According to optB88-vdW, substitutional Sr on the Lu site (Sr$_{\mathrm{Lu}}$) in LuF$_{3}$ (No. 164) (1 in 9) (remark: doubtful: a missing or small moment may come from starting with too little spin, or none) has a net spin magnetisation per cell of 0.000 μB and a max. atomic spin moment m$_{s}$ of 0.000 μB. According to PBE0@PBE, a sheet of Al5Ga3Te4Se4 (remark: doubtful) has an electron affinity of 3.2 eV. At the WC level, the (100) surface of HfZrO4 (Pmmn) (7.1 Å film) shows an electron affinity of 2.2 eV. At the DFT (LDA) level, a neutral Al vacancy defect (Vac$_{\mathrm{Al}}$) in ordered In$_{0.5}$Al$_{0.5}$Sb (No. 115) (32-atom cell, from the pure elements) (remark: doubtful) shows a ΔE$_{f}$ of 2.5 eV. At the DFT (PBEsol) level, Li at a substitutional site (Li$_{\mathrm{Cu}}$) in Cu (1 in 27) shows a density of states N(E) averaged over approximately E$_{F}$ ± 0.4 eV of 0.288 states/eV per atom. At the WC level, a neutral monovacancy (Vac$_{\mathrm{Si}}$) in Si (32-atom cell) (remark: doubtful: the moment doesn't fit the electron count, so bands are partly filled on this k-mesh) shows a net spin magnetisation per cell of 0.654 μB and a max. atomic spin moment m$_{s}$ of 0.040 μB. At the hybrid DFT (HSE06) level, Ca$_{4}$OF$_{6}$ (No. 137) shows a calculated band gap of 6.5 eV. At the DFT (LDA) level, Cu substituting for Ni in ScNi2 (Fd-3m) (6.25% Cu) shows a density of states N(E) averaged over approximately E$_{F}$ ± 0.4 eV of 0.721 states/eV per atom. According to DFT (LDA), neutral antisite Cd on the Hg sublattice (Cd$_{\mathrm{Hg}}$) (site 2 of 3) in Cd$_{2}$Hg$_{3}$ZnTe$_{6}$ (No. 156) (36-atom cell, from the pure elements) (remark: doubtful) has a ΔE$_{f}$ of -0.4 eV. At the DFT (PBEsol) level, AlBiO$_{3}$ (No. 148) shows a calculated band gap of 3.0 eV. In the lab, InP (F-43m) shows a volume of 25.41 Å³/atom (diffraction). At the DFT (LDA) level, InP shows an average volume per atom of 25 Å³ per atom. At the HSE06@PBE level, a nanosheet of Zn$_{6}$P$_{3}$I$_{2}$Cl (remark: doubtful) shows a valence band maximum below the vacuum level of 4.5 eV. At the DFT (PBE) level, a neutral C vacancy defect (Vac$_{\mathrm{C}}$) (site 1 of 2) in Zr$_{2}$CN (No. 164) (36-atom cell) shows a density of states N(E) averaged over approximately E$_{F}$ ± 0.4 eV of 0.276 states/eV per atom. According to DFT (r2SCAN), a nanosheet of CrSBr has a valence band maximum below the vacuum level of 6.4 eV. According to AM05, the (010) face of NbMo (No. 65) (18.4 Å film) has a work function Φ of 4.5 eV. According to r2SCAN+rVV10, the (11-20) face of ordered In$_{0.5}$Ga$_{0.5}$Sb (No. 156) (8.9 Å film) has an electron affinity of 3.9 eV. At the rev-vdW-DF2 level, CuSn3O4 (P4mm) shows a unit cell dimension a of 3.844 Å and a unit-cell edge length c of 9.072 Å. According to DFT (PBE), the (100) face of tetragonal Nb$_{4}$N$_{3}$ (10.9 Å film) (remark: doubtful: it includes the strain energy of another functional's geometry) has a surface energy γ of 1.6 J/m2. According to rSCAN, rock-salt AlP (No. 225) has an average volume per atom of 16 Å³ per atom. At the PBE0 level, Ge$_{5}$Si (No. 186) shows a calculated largest energy gap near the Fermi level of 1.135 eV and a calculated E$_{LUMO}$ − E$_{HOMO}$ of 1.135 eV. In experiments on TiSi2 (Fddd), the work function is 4.1 eV. According to DFT (PBE), the (001) surface of C54 TiSi2 (Fddd) (10.6 Å film) has a work function Φ of 3.7 eV. As measured, LaSe (Fm-3m) has a formation enthalpy of -405 kJ/mol (cubic, 298 K). According to DFT (r2SCAN), rock-salt LaSe (remark: doubtful: it includes the strain energy of another functional's geometry) has a ΔH$_{f}$ of -2.3 eV atom⁻¹. According to DFT (PBEsol), the (11-20) face of WSiC$_{2}$ (No. 160) (9.3 Å film) has a work function Φ of 4.5 eV. At the PET-OMAD-S (machine-learned potential) level, the (100) surface of TaAs (I41md) (5.1 Å film) shows a surface energy γ of 2.5 J/m2.